Computed values

| formula | space group | case | method | remark | result | lab value |
|---|---|---|---|---|---|---|
| Sn<sub>3</sub>SbAs<sub>2</sub> | No. 71 | - | PBE | - | mass per unit volume 6.621 g cm⁻³; ⟨d<sub>NN</sub>⟩ 2.904 angstrom; a-axis lattice constant 4.186 angstrom; unit cell dimension b 5.963 angstrom; lattice parameter c 12.62 angstrom; mean As–neighbor distance (6 nearest neighbors) 2.937 angstrom | - |
| beta-silicon carbide | - | - | r2SCAN | - | cell volume per atom 10.3 Å³ per atom | volume 10.35 Å³/atom (diffraction) |
| NaCdSb | No. 62 | - | r2SCAN | - | a-axis lattice constant 7.980 angstrom; unit cell dimension b 4.750 angstrom; lattice parameter c 8.514 angstrom | - |
| MgSiO<sub>3</sub> (magnesium metasilicate) | No. 12 | Ga-for-Mg substitution, 1 in 6 | PBE+D3 | doubtful: it includes the strain energy of another functional's geometry | ΔE<sub>sub</sub> 3.85 eV | - |
| Zr2TaNb5N5 | Pmm2 | neutral N vacancy (site 4 of 5), 26-atom cell | PBEsol | - | density of states within about 0.4 eV of the Fermi energy 0.606 states/eV per atom | - |
| NiO<sub>8</sub>ICl | No. 146 | sheet, 1 layer | rVV10 | - | E<sub>f</sub> -0.13 eV atom⁻¹ | - |
| Li2PdO2 | Immm | (010) surface, 5.7 Å film | HSE06@PBE | - | theoretical E<sub>gap</sub> 2.91 eV | - |
| hexagonal rhenium diboride | No. 194 | - | r2SCAN | doubtful: it includes the strain energy of another functional's geometry | E<sub>f</sub> -0.46 eV atom⁻¹ | - |
| ordered Sn<sub>0.25</sub>Ge<sub>0.75</sub>C | - | sheet | HSE06 | - | theoretical E<sub>gap</sub> 2.85 eV | - |
| chalcopyrite MgSnAs2 | I-42d | - | HSE06 | - | theoretical widest gap in the density of states around E<sub>F</sub> 1.332 eV; theoretical highest occupied to lowest unoccupied eigenvalue gap 1.332 eV | - |
| bcc iron | No. 229 | (111) face, 8.9 Å film | PBE | - | E<sub>vac</sub> − E<sub>F</sub> 3.58 eV | work function 4.81 eV ((111) face) |
| ordered Al<sub>0.25</sub>Ga<sub>0.75</sub>As<sub>0.25</sub>P<sub>0.75</sub> | No. 160 | neutral missing Ga atom, 32-atom cell | PBEsol | - | mean outward relaxation of the nearest neighbours around the defect -0.161 angstrom; max. displacement of host atoms 0.369 angstrom | - |